First-principles data

| Crystal | Space group | System | Functional | Remark | Result | measured |
|---|---|---|---|---|---|---|
| MgBaSe2 | Cmcm, no. 63 | - | GGA-PBEsol | without LO-TO splitting | highest phonon wavenumber at q = 0 (without LO–TO splitting) 316 1/cm | - |
| Ba2Se3 | Cmc21, no. 36 | - | SevenNet-l3i5 (machine-learned potential) | - | average volume per atom 33.8 Å^3/atom | - |
| K6B2AsP3 | P1, no. 1 | - | DFT-LDA | - | calculated band gap 1.42 eV | - |
| LaNa2CsCl6 | R3, no. 146 | - | r2SCAN meta-GGA | - | lowest ω_opt(Γ) (< 0 if imaginary) 41.68 1/cm; ⟨ε∞⟩ 2.567; n_avg (long-wavelength limit, mean over directions) 1.602; optical anisotropy Δn (ne − no) -0.014 | - |
| Zn2Rb2OSe2 | C2/m, no. 12 | uniaxial [100] strain of +2%, laterally clamped | DFT-LDA | - | strain energy per atom 2.679 meV atom⁻¹; stress along the uniaxial loading direction (positive for tension) 1.872 GPa | - |
| Bi4Se3O4 | Amm2, no. 38 | - | r2SCAN meta-GGA | - | calculated band gap 0.91 eV | - |
| AlScBi2O6 | R3, no. 146 | under biaxial strain of +1.5% in the (0001) plane | r2SCAN+D3(BJ) | - | average volume per atom 12.5 Å^3/atom | - |
| GaAsO4 (gallium arsenate) | I41/amd, no. 141 | - | SevenNet-0 (machine-learned potential) | without LO-TO splitting | highest phonon wavenumber at q = 0 (without LO–TO splitting) 861 1/cm | - |
| CuNiBa | P-6m2, no. 187 | - | DFT-LDA | - | average volume per atom 21.2 Å^3/atom | - |
| VTaHfSi6 | P2, no. 3 | - | PET-OMAD-S (machine-learned potential) | - | average volume per atom 14.2 Å^3/atom | - |
| InAu2Ti | Fm-3m, no. 225 | - | DFT-LDA | - | average volume per atom 17.2 Å^3/atom | volume = 17.38 Å³/atom (diffraction) |
| Mo4WNb3 | P4/mmm, no. 123 | - | r2SCAN+rVV10 | - | calculated band gap 0.00 eV | - |
| GaAlN2 | R3m | - | optB88-vdW | - | calculated smallest valence-to-conduction band gap at the same k-point 2.492 eV | - |
| Pb6SSe3Te2 | C2/m | - | PET-OMAD-S (machine-learned potential) | - | E_f -0.46 eV per atom | - |
| Li2Ca2SbBi | P-6m2, no. 187 | - | SevenNet-l3i5 (machine-learned potential) | - | lowest ω_opt(Γ) (< 0 if imaginary) -158.7 1/cm | - |
| Ag4Nb | I4/m, no. 87 | in the NbPd4 lattice | GGA-PBEsol | without LO-TO splitting | highest phonon wavenumber at q = 0 (without LO–TO splitting) 238 1/cm | - |
| CuGdOSe | P4/nmm, no. 129 | - | HSE06 hybrid DFT | - | lowest ω_opt(Γ) (< 0 if imaginary) 53.87 1/cm | - |
| HfRb2IBr5 | I4mm, no. 107 | [110], [001] shear strain component = +1.5% | vdW-DF3-opt1 | - | strain energy per atom 0.258 meV atom⁻¹; shearing stress 0.167 GPa | - |
| Ni4TiSc | F-43m, no. 216 | - | LDA+SOC | - | N(E) within ~0.2 eV of EF 0.966 states/eV per atom | - |
| Au6PdIn | I4/mmm, no. 139 | - | r2SCAN meta-GGA | - | N(E) within ~0.2 eV of EF 0.295 states/eV per atom | - |
| PdNiCa2 | Fm-3m, no. 225 | in the Ca2PtPd lattice | HSE06 hybrid DFT | doubtful: the cells may be in different spin or electronic states, so their differences needn't come from the stated change | lowest ω_opt(Γ) (< 0 if imaginary) 69.42 1/cm | - |
| K4H2ClBr | P2/m | at 6 GPa | GGA-PBEsol | - | lowest ω_opt(Γ) (< 0 if imaginary) 46.65 1/cm; ⟨ε∞⟩ 2.905; n_avg (long-wavelength limit, mean over directions) 1.704 | - |
| InSnAu4 | Cmmm, no. 65 | - | HSE06 hybrid DFT | - | average volume per atom 19.7 Å^3/atom | - |
| Sn4Ag | Ccce, no. 68 | - | r2SCAN meta-GGA | - | E_f 0.15 eV per atom | - |